Calculated properties

Formula & Space group & Case & experiment & Theory & Remark & Result \\
\hline
LiBi$_4$Sb$_3$O$_{14}$ & C2/c & - & - & GGA-PBEsol & - & lowest ω$_{opt}$(Γ) (< 0 if imaginary) 48.81 cm-1; mean clamped-ion dielectric constant 5.620; long-wavelength index of refraction (isotropic average) 2.371 \\
GeSeTe & - & sheet, in the PtSeTe lattice & - & r²SCAN & doubtful: a control may not isolate what it is meant to, or may not be quite as described & theoretical E$_g$ 0.00 eV \\
Sr$_2$CuGe & R3m & - & - & GGA-PBEsol & - & lowest ω$_{opt}$(Γ) (< 0 if imaginary) 78.45 cm-1 \\
Zr$_2$InN & R3m & in the Ti$_2$InN lattice & - & r²SCAN & - & mean nearest-neighbour (NN) spacing 2.344 Å; mean bond length between the Zr site and its 3 nearest neighbours 2.163 Å \\
gamma-molybdenum monocarbide & P-6m2 & - & a = 2.893 Å (simple hexagonal), density = 8.7 g/cm³ (γ, hexagonal) & r²SCAN & - & length of lattice vector a 2.911 Å; unit-cell parameter c 2.818 Å; volumetric mass density 8.671 g cm⁻³; mean nearest-neighbour (NN) spacing 2.193 Å; shortest center-to-vertex distance in the Mo coordination polyhedron 2.193 Å; maximum first-shell bond length around molybdenum 2.193 Å \\
C40H24S2 & P-1 & at 3 GPa & C40H24S2 (P-1) at ambient pressure: volume = 10.57 Å³/atom (200 K, diffraction) & rVV10 & - & V/N 8.8 Å³ per atom \\
D019 Ni$_3$In & - & ferromagnetic configuration & Ni3In (P63/mmc): formation enthalpy = -47.1 kJ/mol (at 298 K) & GGA-PBEsol & - & formation energy per atom -0.10 eV/atom \\
WMo$_4$Ni & P3m1 & - & - & BEEF-vdW & - & mean density of states in a window of roughly ±0.2 eV centred on E$_F$ 1.022 states/eV per atom \\
cristobalite-type PNO & I2$_1$2$_1$2$_1$ & - & - & LDA & - & CBM effective mass 0.77 mₑ \\
Mn$_2$Co$_5$Pt & P4mm & - & - & PET-OMat-S (machine-learned potential) & - & V/N 12.2 Å³ per atom \\
InAlS$_2$ & Cm & - & - & r²SCAN & - & bulk modulus 23 GPa \\
Co$_3$Pt$_4$Cu$_5$ & P3m1 & - & - & AM05 & - & theoretical E$_g$ 0.00 eV \\
scandium nickel borocarbide & I4/mmm & - & - & GGA-PBEsol & - & V/N 9.9 Å³ per atom \\
selenium trioxide & P-42$_1$c & at a pressure of 6 GPa & SeO3 (P-421c) at ambient pressure: a = 9.636, c = 5.28 Å (diffraction), density = 3.44 g/cm³ & r2SCAN+D3(BJ) & - & length of lattice vector a 9.182 Å; unit-cell parameter c 4.615 Å; volumetric mass density 4.335 g cm⁻³; mean nearest-neighbour (NN) spacing 1.635 Å; shortest center-to-vertex distance in the Se coordination polyhedron 1.585 Å; maximum first-shell bond length around selenium 1.592 Å \\
PbMg$_2$S$_3$ & P3m1 & - & - & AM05 & - & theoretical direct band gap 1.687 eV \\
Sc$_3$CuO & P4/mbm & - & - & LDA & - & formation energy per atom -1.50 eV/atom \\